Simulation summary

* MnKF₃ in P4/mmm, No. 123: rSCAN maximum local spin moment 4.597 μB [lab value: MnKF3 (Pnma): ordered moment = 4.8 μB (for Mn, 10 K, neutron powder diffraction)]